Task: estimate the GGA-PBE result for cesium manganese iodide (P6_3/mmc, no. 194) (biaxially strained by +1% in the (0001) plane).
Answer: largest spin moment on one atom 4.226 μB, energy relative to the unstrained cell 0.426 meV/atom and mean in-plane stress, positive in tension 0.210 GPa
In the lab, unstrained CsMnI3 (P63/mmc) shows an ordered moment of 3.7 μB (for Mn, at a low temperature, by neutron scattering).

Task: estimate the HSE06@PBE result for Cs2Li2TeSe3 (P3m1, no. 156) (under 0.5 GPa pressure).
Answer: calculated band gap 1.68 eV

Task: estimate the GGA-PBEsol result for SnPb2S3 (Immm, no. 71) (remark: without LO-TO splitting).
Answer: highest zone-center phonon 209 cm⁻¹

Q: What does CHGNet 0.3.0 (machine-learned potential) give for CaSrO4 (I422, no. 97) (+3% [001] uniaxial strain)?
A: The lowest optical phonon at the zone centre (negative if imaginary) is 72.23 cm⁻¹.

Q: What does GGA-PBE give for a two-dimensional crystal of GST124 (remark: doubtful)?
A: The electron effective mass is 0.10 electron masses.

Q: What does GGA-PBEsol give for YLuO3 (P-3m1) (+0.5% biaxial strain in the (0001) plane)?
A: The strain normal to the (0001) plane is -0.559 %.

Task: estimate the PET-OMat-S (machine-learned potential) result for ε-iron monosilicide.
Answer: formation energy -0.51 eV per atom
In the lab, it shows a formation enthalpy of -19.2 kcal/mol (298 K, listed as formation energy).

Task: estimate the PET-OMat-S+D3(BJ) (machine-learned potential) result for CuAsCl4 (C2/m, no. 12).
Answer: volume 22.6 Å³ per atom

Task: estimate the r²SCAN result for zinc blende SiGe.
Answer: energy relative to the I212121 order 5.955 meV/atom

Q: What does GGA-PBE give for SnSi5C6 (P3m1) (-4.5% uniaxial strain along [0001], other dimensions held)?
A: The calculated smallest direct gap is 2.264 eV.

Task: estimate the revPBE result for CaPbAl4S8 (P422).
Answer: electron effective mass 2.92 electron masses

Q: What does r²SCAN give for cerium monosulfide (Fm-3m, no. 225)?
A: The Poisson's ratio (Hill average) is 0.244, the longitudinal speed of sound in a polycrystal is 5.141 km/s, the transverse speed of sound in a polycrystal is 2.990 km/s and the elastic Debye temperature is 347.4 K.